* In3Sb2As in C222: LDA E_form -0.1 eV atom⁻¹
* potassium dichloroargentate(I) in P-3m1: PBE+D4 E_form -1.2 eV atom⁻¹
* Sc8P3I3 in C2/m: GGA-PBE E_form -0.8 eV atom⁻¹
* Pb2K2CS in P3m1: SevenNet-l3i5 (machine-learned potential) E_form 0.1 eV atom⁻¹
* TiSi2O6 in C222: GGA-PBEsol E_form -2.8 eV atom⁻¹
* HfZrSi2O8 in Pmmm: GGA-PBEsol E_form -2.9 eV atom⁻¹
* Ni6PdMn in P4/mmm: GGA-PBE E_form 0.0 eV atom⁻¹
* CdSnGe2P4 in Cm: WC (remark: doubtful: it includes the strain energy of another functional's geometry) E_form 0.2 eV atom⁻¹
* TaLu3O7 in Cmmm: GGA-PBEsol (remark: doubtful: it includes the strain energy of another functional's geometry) E_form -3.4 eV atom⁻¹
* TlCsIBr in P4/mmm: GGA-PBE E_form -1.3 eV atom⁻¹
* Sc4BN5 in C2/m: GGA-PBEsol E_form -1.3 eV atom⁻¹
* Hg6S2Se3Te in P3m1: PET-OMAD-S+D3(BJ) (machine-learned potential) E_form -0.1 eV atom⁻¹
* AgGaSeTe in R3m: PBE+D3(BJ) E_form 0.0 eV atom⁻¹
* GeAsSe, free-standing 2D crystal: GGA-PBEsol E_form -0.1 eV atom⁻¹
* CeB6 in Pm-3m: LDA E_form -0.5 eV atom⁻¹; vs experiment: formation enthalpy = -351.46 kJ/mol (298 K)
* Ta2Nb3C5 in C2/m: LDA (remark: doubtful: it includes the strain energy of another functional's geometry) E_form -0.7 eV atom⁻¹
* CuCdZn2O4 in Pm: MACE-MPA-0 (machine-learned potential) E_form -1.1 eV atom⁻¹
* ordered Al0.75In0.25N in Cmmm: PET-OMat-S+D3(BJ) (machine-learned potential) E_form -0.9 eV atom⁻¹
* VSiC2 in P3m1: rSCAN (remark: doubtful: it includes the strain energy of another functional's geometry) E_form -0.1 eV atom⁻¹
* Ti2Hf2N3 in R3m: LDA E_form -2.1 eV atom⁻¹
* tetragonal perovskite strontium hafnium oxide: GGA-PBE E_form -3.3 eV atom⁻¹; vs experiment: SrHfO3 (Pnma): formation enthalpy = -1784 kJ/mol (298 K, Kubaschewski's thermochemical tables)
* Hf2MoTiO8 in P-42m: GGA-PBEsol E_form -3.0 eV atom⁻¹
* Ga3Pd2CoGd3 in P-6: PBE+U E_form -0.7 eV atom⁻¹
* PdPtFeMn in Pmmm: PET-OMat-S (machine-learned potential) (remark: not the ground state) E_form -0.2 eV atom⁻¹